First-principles data

| Formula | Space group | Theory | Remark | Result | measured |
|---|---|---|---|---|---|
| Ba1 Ir1 P2 Rh1 | #152 | DFT-HSE06 | - | theoretical smallest direct band-gap energy Eg,dir 0.37 eV | - |
| BeThO3 | P21 | DFT-HSE06 | - | theoretical smallest direct band-gap energy Eg,dir 6.08 eV | - |
| α-SeO2 | - | DFT-r2SCAN | - | theoretical smallest direct band-gap energy Eg,dir 4.37 eV | - |
| C1 S1 Sc2 | #166 | DFT-HSE06 | - | theoretical smallest direct band-gap energy Eg,dir 1.12 eV | - |
| P2 Pt1 Rb2 | #63 | DFT-HSE06 | - | theoretical smallest direct band-gap energy Eg,dir 1.69 eV | - |
| Na2 Se2 Zn1 | #72 | DFT-HSE06 | - | theoretical smallest direct band-gap energy Eg,dir 2.94 eV | band gap 2.9 eV (powder, diffuse reflectance) |
| Mg1 O4 Ti1 Zn1 | #74 | DFT-HSE06 | - | theoretical smallest direct band-gap energy Eg,dir 3.98 eV; calculated density 4.49 g/cc | - |
| Ga1 O4 V1 | #63 | DFT-HSE06 | - | theoretical smallest direct band-gap energy Eg,dir 4.84 eV | - |
| Cl6 I2 Na1 Nb1 | #2 | DFT-HSE06 | - | theoretical smallest direct band-gap energy Eg,dir 1.72 eV | - |
| Cl1 Cs1 F3 Rb1 Sn1 | #62 | DFT-HSE06 | - | theoretical smallest direct band-gap energy Eg,dir 3.08 eV | - |
| KInIBr3 | Pm | r2SCAN+rVV10 | - | theoretical smallest direct band-gap energy Eg,dir 3.22 eV | - |
| Be1 Te4 Zn3 | #121 | DFT-HSE06 | - | theoretical smallest direct band-gap energy Eg,dir 2.82 eV; theoretical energy gap including spin-orbit interaction 2.48 eV | - |
| Nb1 S3 Se1 | #2 | DFT-HSE06 | - | theoretical smallest direct band-gap energy Eg,dir 1.57 eV | - |
| B1 Ba1 Nd1 O4 | #38 | DFT-HSE06 | 4f levels left out | theoretical smallest direct band-gap energy Eg,dir 4.84 eV | - |
| YBr3 | P63/mmc | DFT-HSE06 | - | theoretical smallest direct band-gap energy Eg,dir 3.69 eV | - |
| beta-Mg3As2 | - | DFT-HSE06 | - | theoretical smallest direct band-gap energy Eg,dir 1.73 eV | Mg3As2 (cubic, Ia-3): band gap 2.6 eV |
| Ge1 Pt1 S1 | #29 | DFT-r2SCAN | - | theoretical smallest direct band-gap energy Eg,dir 1.60 eV | - |
| Ge1 Li2 O6 W1 | #146 | DFT-HSE06 | - | theoretical smallest direct band-gap energy Eg,dir 4.87 eV; calculated density 6.47 g/cc | - |
| Ba1 Br3 I3 | #42 | r2SCAN+rVV10 | - | theoretical smallest direct band-gap energy Eg,dir 1.09 eV | - |
| Hf1 Mo6 Na8 O24 | #14 | DFT-HSE06 | - | theoretical smallest direct band-gap energy Eg,dir 5.60 eV | - |
| Ni4 Sb4 Ti3 | #121 | DFT-r2SCAN | - | theoretical smallest direct band-gap energy Eg,dir 1.01 eV | - |
| RbZnAlP2 | Cccm | DFT-r2SCAN | - | theoretical smallest direct band-gap energy Eg,dir 1.48 eV | - |
| Hf1 Pt1 S2 Se2 | #164 | DFT-HSE06 | - | theoretical smallest direct band-gap energy Eg,dir 1.80 eV | - |
| I2 O4 Sb3 Tl1 | #38 | DFT-HSE06 | - | theoretical smallest direct band-gap energy Eg,dir 2.71 eV | - |
| Cl1 Na2 P1 Zn1 | #194 | DFT-r2SCAN | - | theoretical smallest direct band-gap energy Eg,dir 1.91 eV | - |
| Bi1 La1 O2 Te1 | #129 | DFT-HSE06 | - | theoretical smallest direct band-gap energy Eg,dir 1.37 eV | - |
| Ca2 Ge3 Sn1 Te6 | #6 | DFT-HSE06 | - | theoretical smallest direct band-gap energy Eg,dir 1.26 eV | - |
| Cs3PdH3 | P4/mmm | DFT-HSE06 | - | theoretical smallest direct band-gap energy Eg,dir 2.00 eV | - |
| KHf2SbO6 | R3m | DFT-HSE06 | - | theoretical smallest direct band-gap energy Eg,dir 5.28 eV | - |
| Hf1 Li2 O6 W1 | #146 | DFT-HSE06 | - | theoretical smallest direct band-gap energy Eg,dir 4.74 eV | - |
| Cl4 Li1 Y1 | #88 | DFT-HSE06 | - | theoretical smallest direct band-gap energy Eg,dir 5.99 eV | - |
| Bi1 O6 Sr2 Ta1 | #2 | DFT-HSE06 | - | theoretical smallest direct band-gap energy Eg,dir 3.82 eV; theoretical energy gap including spin-orbit interaction 3.24 eV; calculated density 7.42 g/cc; ΔE vs. competing phases 38 meV per atom | - |